Simulation summary

Calculations on rhombohedral Lu6MoO12 with r2SCAN yield a net magnetic moment of 0.00 μB/atom.

Calculations on Y4SbSe3 (R-3m) with r2SCAN yield a density of 5.85 g/cm³, an energy above competing phases of 13 meV/atom, a cohesive energy of 5.18 eV/atom and a states at Fermi level of 0.45 per eV per atom.

Calculations on ordered Cd0.5Zn0.5Se (P-4m2) with PBEsol, with HSE06's band energies yield a momentum relaxation time of holes of 26 fs, a hole mobility along c, where the crystal is tetragonal, trigonal or hexagonal of 50 cm²/(V s), a hole mobility from full matrix elements, along the best axis of 72 cm²/(V s), a size of the Seebeck coefficient with 10¹⁸ holes per cm³, by that model of 420 μV/K, a holes' density-of-states mass on HSE06's bands of 0.57 mₑ and an electron mobility in the basal plane, where the crystal is tetragonal, trigonal or hexagonal of 840 cm²/(V s).

With r2SCAN, we obtain for La3Os2O10 (C2/m) a bulk modulus of 133 GPa.

Calculations on PbSb2Te4 (R-3m) with HSE06+D3 yield a theoretical least direct gap of 0.41 eV, a theoretical band gap with spin-orbit coupling of 0.17 eV, a density of 7.34 g/cm³ and an energy above competing phases of 9 meV/atom.

With r2SCAN, we obtain for CrB-type MoB a root-mean-square Fermi velocity of 6.62 10⁵ m/s, a plasma frequency along a of 6.10 eV, a plasma frequency along b of 6.77 eV and a plasma frequency along c of 7.65 eV.

Calculations on MgHg2Te3 (Cc) with Boltzmann equation in r2SCAN yield a ratio of the best direction's lattice thermal conductivity to the worst's at 300 K by the Boltzmann equation in r2SCAN of 1.35, a lattice thermal conductivity in its worst direction at 300 K by the Boltzmann equation in r2SCAN of 0.46 W/(m K), a mean width of the phonons, as a share of their frequency, in r2SCAN at 300 K of 6.9 % and a mean lattice thermal conductivity at 300 K by the Boltzmann equation in r2SCAN of 0.55 W/(m K).

Calculations on BaCaSn (Pnma) with AMSET without the carriers' screening of phonons (r2SCAN's bands fitted to HSE06's, with spin-orbit coupling) yield a mobility of holes at 900 K by AMSET of 4 cm²/(V s), a peak power factor with holes at 900 K by AMSET of 5.6 μW/(cm K²), a Seebeck coefficient with 10¹⁹ holes per cm³ at 900 K by AMSET of 125 μV/K, a peak figure of merit with holes at 900 K for an assumed lattice of 0.42, a mobility of holes at 900 K by AMSET along the second-best axis of 6 cm²/(V s) and a rate at which polar phonons scatter holes in the pure crystal at 900 K of 310.1 per ps.

Calculations on Cu3Au7 (P4/mmm) with r2SCAN yield a density of 16.55 g/cm³, an energy above competing phases of 1 meV/atom, a cohesive energy of 3.60 eV/atom and a states at Fermi level of 0.28 per eV per atom.

With HSE06, we obtain for CuMg2V2O8 (P21/c) (temperature: 300) (remark: without scattering by spins) a lattice thermal conductivity in its best direction at 300 K by the Boltzmann equation in HSE06 of 6.58 W/(m K), a mean lattice thermal conductivity with one isotope of each element at 300 K by the Boltzmann equation in HSE06 of 5.86 W/(m K), a lattice thermal conductivity along a at 300 K by the Boltzmann equation in HSE06 of 6.47 W/(m K), a lattice thermal conductivity along b at 300 K by the Boltzmann equation in HSE06 of 6.58 W/(m K) and a lattice thermal conductivity along c at 300 K by the Boltzmann equation in HSE06 of 4.98 W/(m K).

With r2SCAN, we obtain for MnZr2Se4 (C2/m) a formation energy of -1.39 eV/atom.

Calculations on ScVO2(SO3)2 (P21/c) with HSE06 yield a theoretical least direct gap of 3.60 eV, a density of 2.81 g/cm³ and an energy above competing phases of 190 meV/atom.

With r2SCAN, from the optical spectrum, we obtain for Y3Ni2Cu9 (Immm) a plasma energy of the free electrons of 3.81 eV.

With AMSET without the carriers' screening of phonons (r2SCAN's bands fitted to HSE06's, with spin-orbit coupling), we obtain for AgCuInGaTe4 (I-4) a Seebeck coefficient with 10¹⁹ electrons per cm³ at 600 K by AMSET of -121 μV/K and a rate at which polar phonons scatter electrons in the pure crystal at 600 K of 21.3 per ps.

Calculations on KCu2NbS4 (Ama2) with r2SCAN yield a volume of 23.7 Å³/atom.

Calculations on the (10-10) surface of Zr10Ga3Bi3 (P-62m) with r2SCAN yield a surface energy of 1.42 J/m2.

Calculations on ZnHfN2 (P3m1) with r2SCAN yield a lattice thermal conductivity in its best direction at 300 K by the Boltzmann equation in r2SCAN of 9.46 W/(m K) and a rise in the lattice thermal conductivity in r2SCAN at 300 K with one isotope of each element of 1.3 %.

With r2SCAN+U, we obtain for a (100)-oriented Mn3Ta2O8 surface (I41/a) a surface energy of 0.93 J/m2.

Calculations on CuInTeS (Cc) (temperature: 300) with HSE06 yield a lattice thermal conductivity in its best direction at 300 K by the Boltzmann equation in HSE06 of 6.33 W/(m K), a mean lattice thermal conductivity with one isotope of each element at 300 K by the Boltzmann equation in HSE06 of 5.57 W/(m K), a share of the heat-carrying phonons' scattering that is by four-phonon collisions in HSE06 at 300 K of 15 %, a free path beyond which half of the heat is carried at 300 K by the Boltzmann equation in HSE06 of 110.9 nm, a lattice thermal conductivity along a at 300 K by the Boltzmann equation in HSE06 of 5.37 W/(m K) and a lattice thermal conductivity along b at 300 K by the Boltzmann equation in HSE06 of 4.86 W/(m K).

With HSE06 with spin-orbit coupling, we obtain for La2O2Te (P-3m1) a theoretical band gap of 1.76 eV.

Calculations on Sb4SeS2 (R-3m) with r2SCAN+rVV10 yield a volume of 27.0 Å³/atom.

With PBEsol, we obtain for Bi6NbO12 (R-3) a shear modulus of 28 GPa and a Young's modulus of 76 GPa.

Calculations on Ba2MnS3 (Pnma) with r2SCAN yield a volume of 27.4 Å³/atom. As measured, it has a volume of 27.35 Å³/atom (25 K, diffraction).

Calculations on Mg2InSbN4 (Pmn21) with Boltzmann equation in r2SCAN yield a share of the lattice thermal conductivity that is tunnelling between modes at 300 K by the Boltzmann equation in r2SCAN of 0.24 %, a ratio of the best direction's lattice thermal conductivity to the worst's at 300 K by the Boltzmann equation in r2SCAN of 1.63, a lattice thermal conductivity in its worst direction at 300 K by the Boltzmann equation in r2SCAN of 37.32 W/(m K), a mean width of the phonons, as a share of their frequency, in r2SCAN at 300 K of 0.4 % and a mean lattice thermal conductivity in r2SCAN at 300 K of 48.79 W/(m K).